Calculated properties

half-Heusler HfIrSb (F-43m, #216), temperature: 900, bands: hse06, carriers: holes, doping: 19 by AMSET without the carriers' screening of phonons (r²SCAN's bands fitted to HSE06's, with spin-orbit coupling) => mobility of holes at 900 K by AMSET 30 cm²/(V s), mobility of holes at 900 K by AMSET along the second-best axis 30 cm²/(V s), share of polar phonons in the pure crystal's scattering of holes at 900 K 94 %, rate at which polar phonons scatter holes in the pure crystal at 900 K 87.1 per ps, mobility with 10¹⁹ holes per cm³ at 900 K by AMSET 27 cm²/(V s), conductivity with 10¹⁹ holes per cm³ at 900 K by AMSET 43 S/cm
Sc3TcC4 (Immm, #71) by isotropic Eliashberg theory in r²SCAN => superconducting temperature by isotropic Eliashberg theory in r2SCAN 0.4 K
YCBr (C2/m, #12) by r²SCAN+D4 => shear modulus 14 GPa, Young's modulus 37 GPa
InGeS (P3m1) by r²SCAN+rVV10 => density 4.64 g/cm³, energy above competing phases 131 meV/atom, cohesive energy 3.61 eV/atom
W2SiS6 (P-3m1), temperature: 300 by r²SCAN+rVV10 => lattice thermal conductivity in r2SCAN with dispersion forces at 300 K in the best direction 126.8 W/(m K), mean lattice thermal conductivity with one isotope of each element at 300 K by the Boltzmann equation in r2SCAN 107.53 W/(m K), share of the heat-carrying phonons' scattering that is by four-phonon collisions at 300 K by the Boltzmann equation in r2SCAN 4.9 %, free path beyond which half of the heat is carried at 300 K by the Boltzmann equation in r2SCAN 280.2 nm, lattice thermal conductivity along a at 300 K by the Boltzmann equation in r2SCAN 126.83 W/(m K), lattice thermal conductivity along b at 300 K by the Boltzmann equation in r2SCAN 126.83 W/(m K)
Be3PoTe2 (P3m1, #156), temperature: 300 by r²SCAN+rVV10 => lattice thermal conductivity in its best direction at 300 K by the Boltzmann equation in r2SCAN 49.51 W/(m K), mean lattice thermal conductivity with one isotope of each element at 300 K by the Boltzmann equation in r2SCAN 58.08 W/(m K), share of the heat-carrying phonons' scattering that is by four-phonon collisions at 300 K by the Boltzmann equation in r2SCAN 8.9 %, free path beyond which half of the heat is carried at 300 K by the Boltzmann equation in r2SCAN 134.0 nm, lattice thermal conductivity along a at 300 K by the Boltzmann equation in r2SCAN 49.51 W/(m K), lattice thermal conductivity along b at 300 K by the Boltzmann equation in r2SCAN 49.51 W/(m K)
AlB2-type CaSi2 (P6/mmm) by r2SCAN meta-GGA => volume 20.4 Å³/atom [lab value: CaSi2 (P-3m1): volume = 22.25 Å³/atom (diffraction)]
FeGaF6 (R-3, #148), temperature: 300 by Boltzmann equation in r²SCAN+U => mean width of the phonons, as a share of their frequency, at 300 K by the Boltzmann equation in r2SCAN+U 2.20 %, share of the lattice thermal conductivity that is tunnelling between modes at 300 K by the Boltzmann equation in r2SCAN+U 5.00 %
Zr5Mo (C2/m, #12), spin-orbit: if heavy by r²SCAN with the coupling to phonons => Sommerfeld coefficient γ in r2SCAN, with any correction for spin-orbit coupling 30.61 mJ/(mol K²)
Mg3SiN (Pm-3m), (310) surface by GGA-PBEsol => surface energy 1.00 J/m2
Be2W3O8 (P63mc) by r2SCAN meta-GGA => shear modulus 100 GPa, Young's modulus 255 GPa
PtSiS (Pca2_1, #29), temperature: 300, mass of: Si, mass: 72.6 by Boltzmann equation in the hybrid HSE06, with Si's mass set to 72.6 => share of the lattice thermal conductivity that is tunnelling between modes at 300 K by the Boltzmann equation in HSE06, with one element's mass changed 0.15 %, share of the heat-carrying phonons' scattering that is by four-phonon collisions at 300 K by the Boltzmann equation in HSE06, with one element's mass changed 2.8 %, free path beyond which half of the heat is carried at 300 K by the Boltzmann equation in HSE06, with one element's mass changed 197.5 nm, lattice thermal conductivity along a at 300 K by the Boltzmann equation in HSE06, with one element's mass changed 32.43 W/(m K), lattice thermal conductivity along b at 300 K by the Boltzmann equation in HSE06, with one element's mass changed 23.68 W/(m K), lattice thermal conductivity along c at 300 K by the Boltzmann equation in HSE06, with one element's mass changed 36.47 W/(m K)
CaMo3O6 (Cm) by r2SCAN meta-GGA => formation energy -2.19 eV/atom
LiZr2RhIrCuSn2 (R3m, #160) by r²SCAN+rVV10 => density 9.79 g/cm³, energy above competing phases 38 meV/atom, cohesive energy 5.47 eV/atom
Ca2InGa2GeSi2O12F (P2_1/m, #11) by r2SCAN meta-GGA => magnetic moment 0.00 μB/atom
LuTe3 (Cmcm, #63) by r2SCAN meta-GGA => bulk modulus 38 GPa
HfNbN2 (I4_1/amd, #141) by r2SCAN meta-GGA => volume 11.2 Å³/atom
SrBr2 (P4/n) by r2SCAN meta-GGA => density-of-states mass of the electrons 0.33 mₑ, density-of-states mass of the holes 4.46 mₑ, electrons' least distance to the next band, among the states near their edge 0.47 eV, electron mass in the lightest direction 0.32 mₑ, electron mass in the heaviest direction 0.36 mₑ, distance from the electrons' edge to the other spin's 0.00 eV
Li2Ba3Te2F4 (I4/mmm, #139), (105) facet by r2SCAN meta-GGA => surface energy 0.39 J/m2
Sn3As4 (I-42m, #121), (001) facet by r²SCAN+rVV10 => surface energy 0.59 J/m2
AlGe2Si2As (Imm2, #44), (010) facet by r2SCAN meta-GGA => surface energy 0.85 J/m2
Ba6SrBi3F8 (Pbam, #55), (012) facet by r²SCAN+rVV10 => surface energy 0.66 J/m2
TlBaAg2Cu2Se4 (Cmm2), (010) surface by r2SCAN meta-GGA => work function 2.97 eV
Mg2InB2 (P-6m2, #187) by r2SCAN meta-GGA => bulk modulus 91 GPa